Calculated properties

AuAgV in Cm, SL with (m, n) = (1, 1) by PBEsol → formation energy 0.1 eV/atom
CuO in P4₂/mmc by r²SCAN → lattice constant a 2.894 Å, lattice constant c 5.126 Å, density 6.155 g/cm³, mean distance to the nearest neighbour 1.933 Å, mean distance from Cu to its 4 nearest neighbours 1.933 Å [experimental value: CuO (tenorite, C2/c): density = 6.5 g/cm³]
Li₄SiGeTe₆ in Pmm2, SL with (m, n) = (2, 2) by optB88-vdW (remark: doubtful: it includes the strain energy of another functional's geometry) → formation energy -0.6 eV/atom
Cr₂CN in C2/m, SL with (m, n) = (2, 2) by LDA (remark: doubtful: it includes the strain energy of another functional's geometry) → formation energy -0.5 eV/atom
Y₂CS in R3m by B3PW91 → calculated band gap 1.5 eV
CaLaCu2Si4 in Amm2 by r²SCAN → density of states within about 0.4 eV of the Fermi level 0.295 states/eV per atom
Ni₃CuRhTa in R3m by HSE06 → density of states within about 0.4 eV of the Fermi level 0.529 states/eV per atom
YZrNi2Al in Imm2 by r²SCAN → volume 17 Å³/atom
CrB in Cmcm by PET-OMat-S (machine-learned potential) → formation energy -0.5 eV/atom [experimental value: formation enthalpy = -75.4 kJ/mol (orthorhombic)]
sphalerite ZnSe by PET-MAD-S 1.6 (machine-learned potential) → volume 23 Å³/atom [experimental value: volume = 22.76 Å³/atom (diffraction)]
BiInTe₂ in R3̄m by r²SCAN → bulk modulus 33 GPa
Cu₂LaCaSi₂Ge₂ in Amm2, SL with (m, n) = (1, 1) by PBEsol → density of states within about 0.4 eV of the Fermi level 0.322 states/eV per atom
ScCoBC in Pmm2, 1 + 1 superlattice by PBEsol → calculated band gap 0.0 eV
C15 TaV2 in Fd-3m by HSE06 → formation energy -0.2 eV/atom
Al₁₀WMo in P321, SL with (m, n) = (2, 2) by PBEsol → volume 15 Å³/atom
InAlSe₂ in P4/mmm, SL with (m, n) = (1, 1) by rSCAN → density of states within about 0.4 eV of the Fermi level 0.411 states/eV per atom
Zn₂Ni₂SrBaSi₄ in C222 by r²SCAN → density 5.348 g/cm³, mean distance to the nearest neighbour 2.608 Å, lattice constant a 5.968 Å, lattice constant b 10.21 Å, lattice constant c 5.969 Å, mean distance from Si to its 5 nearest neighbours 2.483 Å
Ag₂CaSrAsP in P3̄m1, SL with (m, n) = (2, 2) by r²SCAN → elastic constant C33 77.55 GPa, elastic constant C44 30.85 GPa, Poisson's ratio (Hill average) 0.253, longitudinal speed of sound in a polycrystal 4.491 km/s, transverse speed of sound in a polycrystal 2.581 km/s, elastic Debye temperature 300.8 K
Al₄RhPd in P4/nmm, SL with (m, n) = (2, 2) by PBEsol → density of states within about 0.4 eV of the Fermi level 0.421 states/eV per atom
L12 Pt₃Fe by HSE06 (remark: not the ground state; doubtful: it includes the strain energy of another functional's geometry) → formation energy -0.5 eV/atom [experimental value: formation enthalpy = -82.78 kJ/mol (high-temperature direct synthesis calorimetry)]
Ba₂CPNBr₂ in Cm by GW (G0W0 from HSE06) → calculated band gap 4.7 eV
AgZr₄ in I4/mmm by MACE-MPA-0 (machine-learned potential) → volume 22 Å³/atom
Cs2NiRhS4 in P2/c, 2 + 2 superlattice by PET-OMat-S (machine-learned potential) → volume 22 Å³/atom
Li₂Eu₂Te₂HF in P2₁/m, SL with (m, n) = (2, 2) by PBEsol → volume 20 Å³/atom
CdZnMg₂SSe₃ in Cm, SL with (m, n) = (2, 2) by revM11 (remark: doubtful: differences from other cells or methods may come from unequal k-meshes, smearings or other settings) → calculated band gap 8.9 eV
Ti₃Ge in Cmcm by PBEsol → volume 15 Å³/atom
TaTeSe₃ in Ama2 by HSE06 → calculated band gap 0.0 eV
FeMn₂Ge₃ in Cmmm by HSE06 → calculated band gap 0.0 eV
SnMgSi₂O₆, sheet, bilayer, parallel stacking, Sn over Mg by HSE06+D3 (remark: doubtful: two programs disagree under rev-vdW-DF2) → calculated band gap 2.3 eV
TaRh in P4/mmm by SevenNet-l3i5 (machine-learned potential) → elastic constant C44 56.67 GPa, Poisson's ratio (Hill average) 0.422, longitudinal speed of sound in a polycrystal 4.500 km/s, transverse speed of sound in a polycrystal 1.657 km/s, elastic Debye temperature 221.8 K
Ga₃Al₃Cu₄Sc₂ in P6/mmm, SL with (m, n) = (1, 1) by r2SCAN-L (remark: doubtful: it includes the strain energy of another functional's geometry) → formation energy -0.3 eV/atom
VAu2 in Immm by LDA (remark: doubtful: it includes the strain energy of another functional's geometry) → formation energy 0.0 eV/atom